Calculated properties

Rb2TeBr2Cl2I2 (C2/m) (uniaxially strained by -3% along [010]) was studied in HSE06, where its theoretical electronic band gap equals 2.51 eV.
Within r²SCAN, Ba2SrCu3As3 (R32) (R32 ordered phase, 42% dissimilar pairs) is found to have a crystallographic density D_x of 5.936 g/cm³, a mean nearest-neighbor separation of 2.746 Å, an a-axis lattice constant of 7.412 Å and a length of lattice vector c of 27.43 Å.
Within HSE06, MgPb2S2Se (I4mm) is found to have a theoretical minimum direct energy gap of 1.542 eV.
Ir2CoAl2 (I4/mmm) was studied in r²SCAN, where its magnetization M equals 0.61 μB per atom.
Within PET-MAD-S 1.6 (machine-learned potential), Fr9Bi2Sb (Immm) (remark: doubtful: it relaxed to a cell whose proportions differ from the given one's by over 8%) is found to have a mean atomic volume of 59.5 Å3/atom.
Ti6IrPt (Pm-3) was studied in SevenNet-l3i5 (machine-learned potential) (remark: without LO-TO splitting), where its highest Γ-point phonon frequency equals 309 1/cm.
Within SCC-DFTB+LJ (tight binding), C18H14O2S2 (P-1) is found to have a theoretical minimum direct energy gap of 1.351 eV.
Within HSE06, InAl7As8 (Pmm2) (remark: doubtful: it includes the strain energy of another functional's geometry) is found to have an E_form of -0.60 eV atom⁻¹.
Within CHGNet 0.3.0 (machine-learned potential), lonsdaleite (C) (P63/mmc) is found to have an elastic modulus C44 of 160.8 GPa, a Poisson's ratio (Voigt–Reuss–Hill average) of 0.253, a theoretical Vickers hardness (H_v, empirical model) of 30.64 GPa, a polycrystalline longitudinal sound velocity of 13.27 km s⁻¹, a transverse wave speed c_T in a polycrystalline solid of 7.633 km s⁻¹ and a θ_D^el of 1411 K. Experiment gives C (cubic, Fd-3m) a Poisson's ratio of 0.0704 (298 K). Experiment gives C (diamond, Fd-3m) a Vickers hardness of 7000 kgf/mm², a longitudinal speed of sound of 18.6 km/s, a transverse speed of sound of 12300 m/s, or 12.3 km/s and a Debye temperature of 1860 K (approximate).
Li2ZnBr2I2 (P1) was studied in HSE06, where its E_form equals -1.31 eV atom⁻¹.
Within r²SCAN, Sc2Te3 (scandium sesquitelluride) (R-3c) is found to have a theoretical electronic band gap of 0.68 eV.
Within r²SCAN, Na2AlH5 (P4/mmm) is found to have an effective mass of electrons of 0.45 m0.
Within RPA@r²SCAN, AlB5N4P2 (P-6m2) is found to have an E_form of -0.07 eV atom⁻¹.
Within WC, KBr3 (R-3m) is found to have a theoretical minimum direct energy gap of 2.280 eV.
Ti2Pd2GaSb (Fdd2) was studied in HSE06, where its mean atomic volume equals 18.4 Å3/atom.
AgP2VS6 (P2/c) was studied in r²SCAN+D3(BJ), where its E_form equals -0.59 eV atom⁻¹.
Zr3TeS5 (P31m) was studied in rev-vdW-DF2, where its mean atomic volume equals 24.2 Å3/atom.
C3H12GaN (R3m) (at a pressure of 4 GPa) was studied in r²SCAN+D3(BJ), where its mean atomic volume equals 7.4 Å3/atom. As measured, C3H12GaN (R3m) at ambient pressure has a volume of 9.78 Å³/atom (150 K, diffraction).
Al3B3Sb4As2 (P3m1) was studied in HSE06, where its θ_D^el equals 377.3 K.
Within rMS-RPBEl, Be3N2 (P63/mmc) (+3% biaxial strain in the (0001) plane) is found to have a hole effective mass m_h* harmonically averaged over directions of 0.760 m0, a total energy per atom referenced to zero strain of 19.57 meV per atom and an average in-plane stress (tensile positive) of 14.51 GPa.
Within HSE06, CdGa4Sb4Se (R3m) (biaxially strained by +1.6% in the (0001) plane) is found to have an a-axis lattice constant of 4.406 Å, a length of lattice vector c of 52.85 Å, a crystallographic density D_x of 5.366 g/cm³, a mean nearest-neighbor separation of 2.633 Å, a shortest center-to-vertex distance in the Ga coordination polyhedron of 2.450 Å and a longest Ga–neighbour distance in the first coordination sphere of 2.682 Å.
WVO4 (I4_1md) (uniaxially strained by -1.5% along [100]) was studied in PBEsol+DMFT, where its maximum long-time d-shell magnetic moment in the paramagnetic phase equals 0.557 μB, its highest instantaneous on-site magnetic moment of the d electrons equals 1.660 μB and its quasiparticle mass renormalization equals 1.430.
Within rMS-RPBEl, Lu3ScSb4 (Pm-3m) is found to have a theoretical electronic band gap of 0.00 eV.
Within LDA, Na3Ba3P2Bi (P-62m) (at a pressure of 3 GPa) is found to have a theoretical electronic band gap of 0.57 eV.